Simulation summary

* IrSeI in No. 216: r2SCAN, on the structure from r2SCAN+D4, of the electrons alone refractive index in r2SCAN 2.999, birefringence in r2SCAN 0.000
* Cu₂Hg(CN)₄ in No. 1: r2SCAN, on the structure from r2SCAN+rVV10, of the electrons alone, at long wavelengths refractive index in r2SCAN 2.013, birefringence in r2SCAN 0.589
* 4H-carborundum in No. 186: r2SCAN, on the structure from r2SCANh, of the electrons alone, at long wavelengths refractive index in r2SCAN 2.570, birefringence in r2SCAN 0.050; vs measured: refractive index = 2.7 (4H, 298 K); SiC (4-layer polytype, P63mc): size of the birefringence = 0.0543 (doped, at 584 nm, interference fringes in a prism)
* YScS₃ in No. 62: r2SCAN, on the structure from HSEsol, of the electrons alone, at long wavelengths refractive index in r2SCAN 2.713, birefringence in r2SCAN 0.084
* Sn₅S₂I₆ in No. 12: r2SCAN, on the structure from HSEsol, of the electrons alone, at long wavelengths refractive index in r2SCAN 2.887, birefringence in r2SCAN 0.325
* disilver sulfide in No. 63: r2SCAN, on the structure from r2SCANh, of the electrons alone, at long wavelengths refractive index in r2SCAN 2.849, birefringence in r2SCAN 0.298; vs measured: Ag2S (P21/c): refractive index = 3.55 (at 589 nm, only one index listed)
* ZrTaN3 in Pnma: r2SCAN, on the structure from r2SCAN, of the electrons alone, at long wavelengths refractive index in r2SCAN 3.398, birefringence in r2SCAN 0.264
* gallium mononitride in No. 156: r2SCAN, on the structure from r2SCANh, of the electrons alone, at long wavelengths refractive index in r2SCAN 2.329, birefringence in r2SCAN 0.018; vs measured: GaN (wurtzite, P63mc): refractive index = 2.3 (300 K)
* NaCuHfS3 in Cmcm: r2SCAN, on the structure from HSEsol, of the electrons alone, at long wavelengths refractive index in r2SCAN 2.685, birefringence in r2SCAN 0.701
* NaBeP in Pnma: r2SCAN, on the structure from LAK, of the electrons alone, at long wavelengths refractive index in r2SCAN 2.740, birefringence in r2SCAN 0.107